{"compound": "Sc2GaAlO6", "space_group": "R3", "system": "neutral O vacancy (site 2 of 2), 40-atom cell", "method": "HSE03", "calculated widest gap near the Fermi level [eV]": 3.658, "calculated gap between filled and empty levels [eV]": 3.658}
{"compound": "Pt2Ge3 (001)", "space_group": "Pnma", "system": "9.3 Å thick film", "method": "PBE", "density of states within about 0.2 eV of the Fermi level [states/eV per atom]": 0.340}
{"compound": "GeSiN2O", "space_group": "P21", "system": "(001) surface, 19.2 Å film", "method": "PBE", "calculated band gap [eV]": 2.8}
{"compound": "CsGaS2-mC16", "space_group": "C2/c", "system": "(001) surface, 11.0 Å film", "method": "PBEsol", "electron affinity [eV]": 2.2}
{"compound": "TiMoAl4", "space_group": "Amm2", "system": "W_Ti defect, with 16.7% tungsten and -1% equibiaxial strain parallel to (010) in the ordered crystal's frame", "method": "PBE", "density of states within about 0.4 eV of the Fermi level [states/eV per atom]": 0.604}
{"compound": "ferroelectric LiTaO3", "space_group": "R3c", "system": "(11-20) surface, 10.3 Å film", "expt.": "bulk LiTaO3 (R3c): band gap 4.7 eV", "method": "PBE0@PBE", "calculated band gap [eV]": 6.0}
{"compound": "CrSi", "space_group": "P213", "expt.": "formation enthalpy -53.3 kJ/mol (298 K, Knudsen effusion mass spectrometry)", "method": "PBEsol", "formation energy [eV/atom]": -0.4}
{"compound": "antiperovskite La3InN", "space_group": "Pm-3m", "expt.": "a = 5.11 Å (experimental value quoted from Zhao et al.)", "method": "r2SCAN", "lattice constant a [Å]": 5.138}
{"compound": "tin(II) oxide", "system": "ultrathin sheet", "method": "HSE06+D3(BJ)", "calculated widest gap near the Fermi level [eV]": 3.989, "calculated gap between filled and empty levels [eV]": 3.989}
{"compound": "GeSi2O6", "space_group": "C2", "system": "N_O defect (site 1 of 3), x_N = 4.17%", "method": "HSE06@PBE", "remark": "doubtful", "calculated widest gap near the Fermi level [eV]": 3.081}
{"compound": "CsZr2As2 (100)", "space_group": "I4/mmm", "system": "9.1 Å thick film", "method": "PET-OMAD-S (machine-learned potential)", "surface energy [J/m2]": 1.0}
{"compound": "orthorhombic platinum monosilicide (010)", "system": "7.3 Å thick film", "method": "PBE", "surface energy [J/m2]": 1.4}
{"compound": "W2MoCrN4", "space_group": "Cm", "method": "HSE06", "calculated band gap [eV]": 0.0}
{"compound": "MgZn3Se4", "space_group": "Pm-3m", "method": "PBE", "elastic Debye temperature [K]": 301.6}
{"compound": "ordered GeS0.5Se0.5", "space_group": "Pmc21", "system": "ultrathin sheet, 3 ML", "method": "HSE06@PBE", "remark": "doubtful", "electron affinity [eV]": 3.3}
{"compound": "ThCr2Si2-type BaRu2As2", "system": "neutral Ba_i defect, 25-atom host supercell", "method": "PBE", "density of states within about 0.4 eV of the Fermi level [states/eV per atom]": 0.381}
{"compound": "Ti3C2Ge", "space_group": "P63/mmc", "method": "PBEsol", "density of states within about 0.4 eV of the Fermi level [states/eV per atom]": 0.305}
{"compound": "Hf5WMo2N8", "space_group": "Pm", "method": "PET-OMat-S (machine-learned potential)", "transverse speed of sound in a polycrystal [km/s]": 3.854, "elastic Debye temperature [K]": 568.5}
{"compound": "α-titanium (0001)", "system": "6.9 Å thick film", "method": "PBE", "density of states within about 0.2 eV of the Fermi level [states/eV per atom]": 2.063}
{"compound": "B3SbAs2 (010)", "space_group": "Imm2", "system": "10.5 Å thick film", "method": "r2SCAN", "surface energy [J/m2]": 1.6}
{"compound": "WMo2 (010)", "space_group": "C2/m", "system": "8.9 Å thick film", "method": "r2SCAN", "work function [eV]": 4.8}
{"compound": "NbMo5", "space_group": "Cmmm", "method": "LDA", "lattice constant a [Å]": 3.131, "lattice constant b [Å]": 13.29, "lattice constant c [Å]": 4.426, "density [g/cm³]": 10.32, "mean distance to the nearest neighbour [Å]": 2.690, "shortest distance between two atoms [Å]": 2.658}
{"compound": "In3Ga2AlN6", "space_group": "Cm", "method": "r2SCAN", "mean distance from Ga to its 4 nearest neighbours [Å]": 1.969, "mean distance from In to its 4 nearest neighbours [Å]": 2.161}
{"compound": "TaVO5 (100)", "space_group": "Pmn21", "system": "3.8 Å thick film", "method": "PBE", "surface energy [J/m2]": 0.5}
{"compound": "ordered AlP0.25As0.75", "space_group": "Cm", "system": "neutral Al_P defect (site 2 of 2), 32-site supercell, all Δμ = 0 relative to the elemental phases", "method": "MACE-MPA-0 (machine-learned potential)", "formation energy [eV]": 2.8}
{"compound": "ordered In0.2Al0.8Sb", "space_group": "R3m", "method": "LDA", "remark": "doubtful: it includes the strain energy of another functional's geometry", "formation energy [eV/atom]": -0.2}
{"compound": "CoNiAl2", "space_group": "P4/mmm", "method": "PBE", "net magnetic moment [μB/atom]": 0.1}
{"compound": "MoW3S4Te4", "system": "sheet", "method": "PBE0@PBE", "remark": "doubtful", "ionization energy [eV]": 6.3}
{"compound": "SnSi5Ge3C3", "space_group": "Pm", "method": "GFN1-xTB (tight binding)", "remark": "doubtful: the cell and its end members may not have kept one structure", "energy of mixing from SnSi5Ge6 and SnSi5C6 in the Pm structure [meV/atom]": 145.3}
{"compound": "Sr3VRuO7", "space_group": "I4mm", "method": "PBE", "remark": "doubtful", "density of states within about 0.4 eV of the Fermi level [states/eV per atom]": 0.380}
{"compound": "SnSi2CGe2 (010)", "space_group": "Cm", "system": "7.4 Å thick film", "method": "PBE", "mean distance to the nearest neighbour [Å]": 2.102, "distance between the film's outermost nuclei [Å]": 6.523, "shortest distance between two atoms [Å]": 1.794}
{"compound": "beta-GaAlO3 (001)", "system": "11.1 Å thick film", "method": "PBEsol", "surface energy [J/m2]": 1.3}